In6TeS2Se3, isolated sheet by HSE06@PBE (remark: doubtful) -> IP 6.33 eV
ordered Ge0.2Sn0.8S0.4Te0.6 (I4mm, #107) by PET-MAD-S 1.6 (machine-learned potential) -> lowest optical phonon frequency at Γ (imaginary shown as negative) -125.6 cm⁻¹
GeBi2Se2Te2, isolated sheet by HSE06@PBE (remark: doubtful) -> IP 6.00 eV
MgI2 (P4/mmm, #123) by PBE+D3(BJ) (remark: doubtful) -> c 4.587 angstrom
Bi2ScAlO6 (P4/mmm, #123) by CHGNet 0.3.0 (machine-learned potential) -> atomic volume 12.2 Å^3/atom
Sr2SnTiO6 (P4/mmm, #123) by rigid-ion Morse (force field) -> atomic volume 12.8 Å^3/atom
Sn3Pb3Si2 (Pmm2), at 2 GPa by r2SCAN meta-GGA -> atomic volume 32.0 Å^3/atom
Na6GeS (P-6m2, #187), at 4 GPa by DFT (PBEsol) -> relative volume variation -13.69 %
Li2O (Pn-3m) by SevenNet-l3i5 (machine-learned potential) -> atomic volume 12.4 Å^3/atom [experimental value: Li2O (Fm-3m): volume 8.18 Å³/atom (diffraction)]
IrCu (Pm-3m, #221) by r2SCAN meta-GGA -> Fermi velocity averaged over the Fermi surface 4.829 10⁵ m/s, near-EF spin polarization -18.29 %
Cs3BrI2 (C2/m), at 1.5 GPa by PBE+D3(BJ) -> theoretical band gap Eg 4.12 eV
ordered KTa0.5Nb0.5O3 (P4/mmm, #123), -0.5% biaxial strain in the (110) plane by DFT (PBEsol) -> total energy per atom referenced to zero strain 0.902 meV atom⁻¹, average in-plane stress (tensile positive) -2.005 GPa
ordered Sn0.25Si0.25Ge0.5 (Pm, #6), +1.5% biaxial strain in the (100) plane, other dimensions held by r2SCAN meta-GGA -> average DOS within approximately ±0.4 eV of the Fermi level 0.047 states/eV per atom, total energy per atom referenced to zero strain 5.064 meV atom⁻¹, average in-plane stress (tensile positive) 2.298 GPa
TiSi3O8 (Immm) by DFT-LDA -> hole effective mass (harmonic mean over directions) 1.499 m₀
PbSnBr2I2 (R3m, #160) by rev-vdW-DF2 -> conduction-band effective mass 0.36 m₀
orthorhombic GeSe, -1% biaxial strain in the (100) plane by rev-vdW-DF2 -> maximum distance from Ge to its first-shell neighbors 2.603 angstrom, ε⊥ (normal to the (100) plane) 0.312 %
BN (P-6m2, #187), -1.5% uniaxial strain along [11-20] by DFT-LDA -> lowest optical phonon frequency at Γ (imaginary shown as negative) 29.13 cm⁻¹
ZrTi2SnS8 (P2, #3) by HSEsol (remark: doubtful: the step to a band edge, which was taken from another method's bands, may not hold here) -> theoretical minimum direct band gap 0.807 eV
TaSbS5 (I4mm, #107) by r²SCAN+rVV10 -> average DOS within approximately ±0.2 eV of the Fermi level 0.413 states/eV per atom
scheelite-type PbWO4 (I41/a), at 6 GPa by r²SCAN+rVV10 -> theoretical band gap Eg 3.16 eV [experimental value: PbWO4 (scheelite, I41/a) at ambient pressure: band gap 3.9 eV]
ordered Ta0.25Nb0.75N (R-3m, #166), at 5 GPa by DFT (PBEsol) -> average DOS within approximately ±0.2 eV of the Fermi level 0.433 states/eV per atom
fluorite-type CoSi2 (Fm-3m), +1% biaxial strain in the (001) plane by DFT (PBEsol) -> atomic volume 12.7 Å^3/atom [experimental value: unstrained CoSi2 (Fm-3m): volume 12.87 Å³/atom (diffraction)]
InGaAlP3 (P3m1), on the lattice of InGaAlAs3 by r2SCAN meta-GGA -> Voigt–Reuss–Hill shear modulus 41.35 GPa, Young's modulus (Voigt–Reuss–Hill average) 96.88 GPa, C11 108.8 GPa, C12 22.03 GPa, C13 15.38 GPa
Cd3Hg3SeTe5 (Cm) by Stillinger-Weber (force field) -> Voigt–Reuss–Hill shear modulus 17.68 GPa, Young's modulus (Voigt–Reuss–Hill average) 46.74 GPa